Calculated properties

[DSH] strontium molybdenum oxide (Sr₂MoO₅) (space group C2/m), Pb at the Sr position (6-fold site), 1/8 substitution: computed maximum bandgap in the neighbourhood of the Fermi energy = 5.731 eV, computed energy gap between occupied and unoccupied states = 5.731 eV
[PBEsol] MnBiS₂Cl (space group Pnma), neutral antisite Bi on the Mn sublattice, cell size N_atoms = 40 (remark: not the ground state): computed maximum bandgap in the neighbourhood of the Fermi energy = 0.220 eV, computed energy gap between occupied and unoccupied states = 0.000 eV
[HSE06] scandium indium gallium nitride (Sc₂In₂GaN₅) (space group R3m): computed maximum bandgap in the neighbourhood of the Fermi energy = 2.127 eV, computed energy gap between occupied and unoccupied states = 2.127 eV
[GW (G0W0 from r2SCAN)] Pb₇SSe₄Te₂ (space group I4mm), neutral Pb-site vacancy (site 3 of 7), cell size N_atoms = 28: computed maximum bandgap in the neighbourhood of the Fermi energy = 0.820 eV, computed energy gap between occupied and unoccupied states = 0.820 eV
[LDA] 4H-tin disulfide (space group P6₃mc), Cr at the Sn position, 1/8 substitution (remark: doubtful: the moment doesn't fit the electron count, so bands are partly filled on this k-mesh): computed maximum bandgap in the neighbourhood of the Fermi energy = 0.340 eV, computed energy gap between occupied and unoccupied states = 0.000 eV [observed: undoped SnS2 (4-layer polytype, P63mc): band gap 2.22 eV (optical absorption)]
[HSEsol] indium aluminum arsenide (In₃Al₄As₇) (space group Cm): computed maximum bandgap in the neighbourhood of the Fermi energy = 1.370 eV, computed energy gap between occupied and unoccupied states = 1.370 eV
[HSE12] Ag₂SiS₃ (space group Cc): computed maximum bandgap in the neighbourhood of the Fermi energy = 2.853 eV, computed energy gap between occupied and unoccupied states = 2.853 eV
[M05-2X] MgZrF6 (space group Fm-3m), Nb substituting for Zr, 1 in 4 (remark: doubtful): computed maximum bandgap in the neighbourhood of the Fermi energy = 6.039 eV
[GW (G0W0 from r2SCAN)] PtSi₃As₂ (space group P1), Pd at the Pt position (site 2 of 2), 1/6 substitution: computed maximum bandgap in the neighbourhood of the Fermi energy = 0.812 eV, computed energy gap between occupied and unoccupied states = 0.812 eV
[r2SCAN] AgZnPO₄ (silver zinc phosphate) (space group I-4), Si at the P position, 1/5 substitution: computed maximum bandgap in the neighbourhood of the Fermi energy = 2.273 eV, computed energy gap between occupied and unoccupied states = 0.000 eV
[HSE06] chalcopyrite copper aluminum disulfide (space group I-42d), As at the Al position, 1/8 substitution: computed maximum bandgap in the neighbourhood of the Fermi energy = 1.982 eV, computed energy gap between occupied and unoccupied states = 1.982 eV [observed: undoped CuAlS2 (chalcopyrite, I-42d): band gap 3.5 eV]
[MGGAC] Ga₂TaSbO₈ (space group Cmmm), neutral O-site vacancy (next to 1 Ga, 1 Sb and 1 Ta), cell size N_atoms = 24: computed maximum bandgap in the neighbourhood of the Fermi energy = 2.221 eV, computed energy gap between occupied and unoccupied states = 2.221 eV
[PBE0] α-AgGaO2 (space group R-3m), Sc substituting for Ga, 1 in 7: computed maximum bandgap in the neighbourhood of the Fermi energy = 2.976 eV, computed energy gap between occupied and unoccupied states = 2.976 eV [observed: undoped AgGaO2 (3-layer polytype, R-3m): band gap 2.5 eV (powder, diffuse reflectance)]
[HSE06] Ru-Al compound RuAl₂ (space group I4/mmm): computed maximum bandgap in the neighbourhood of the Fermi energy = 0.466 eV, computed energy gap between occupied and unoccupied states = 0.466 eV [observed: RuAl2 (Fddd): band gap 0.3 eV (polycrystal, 95% dense, Arrhenius fit of resistivity above 500 K)]
[SOGGA] SnGe₅S₃Te₃ (space group P1), Al at the Ge position (site 3 of 5), 1/10 substitution: computed maximum bandgap in the neighbourhood of the Fermi energy = 0.234 eV, computed energy gap between occupied and unoccupied states = 0.000 eV
[HSE06] Pb8S5Se3 (space group Pm), neutral Pb vacancy (site 1 of 8), 32-atom cell: computed maximum bandgap in the neighbourhood of the Fermi energy = 0.793 eV, computed energy gap between occupied and unoccupied states = 0.000 eV
[r2SCAN] calcium copper tungsten oxide (CaCuW₂O₈) (space group P-1), neutral H interstitial, cell size N_atoms = 36 (remark: doubtful): computed maximum bandgap in the neighbourhood of the Fermi energy = 1.019 eV
[HSE06] cadmium mercury zinc selenide (CdHg₂Zn₃Se₆) (space group Pmm2): computed maximum bandgap in the neighbourhood of the Fermi energy = 1.135 eV, computed energy gap between occupied and unoccupied states = 1.135 eV
[r2SCAN] RbAlSbH (space group R3m): computed maximum bandgap in the neighbourhood of the Fermi energy = 2.122 eV, computed energy gap between occupied and unoccupied states = 2.122 eV
[HISS] rutile-type silica, Se at the Si position, dopant: Se, 25%: computed maximum bandgap in the neighbourhood of the Fermi energy = 3.692 eV, computed energy gap between occupied and unoccupied states = 3.692 eV [observed: undoped SiO2 (P42/mnm): optical gap 8.75 eV (single crystal, 290 K, optical absorption threshold)]
[HSE06] CdZn₇S₆Te₂ (space group Cm), Sb at the Te position (next to 1 Cd and 3 Zn), 1/4 substitution: computed maximum bandgap in the neighbourhood of the Fermi energy = 0.860 eV, computed energy gap between occupied and unoccupied states = 0.000 eV
[r2SCAN0] monoclinic lanthanum oxyorthosilicate, Br at the O position (site 4 of 5), 1/40 substitution: computed maximum bandgap in the neighbourhood of the Fermi energy = 5.190 eV, computed energy gap between occupied and unoccupied states = 1.925 eV, net spin magnetization integrated over the cell = 1 μB, maximum local spin moment = 0.277 μB [observed: La2SiO5 (P21/c): optical gap 4.94 eV (undoped, indirect-allowed Tauc plot, diffuse reflectance)]
[PBEsol] β-TaNO (space group P21/c), Co substituting for Ta, 1 in 8: computed maximum bandgap in the neighbourhood of the Fermi energy = 0.718 eV, computed energy gap between occupied and unoccupied states = 0.718 eV [observed: undoped TaNO (P21/c): band gap 2.4 eV (powder, diffuse reflectance)]
[AM05] scheelite-type LuVO4 (space group I41/a), Ba substituting for Lu, 1 in 4: computed maximum bandgap in the neighbourhood of the Fermi energy = 2.453 eV, computed energy gap between occupied and unoccupied states = 0.000 eV [observed: undoped LuVO4 (I41/amd): band gap 3.8 eV (single crystal)]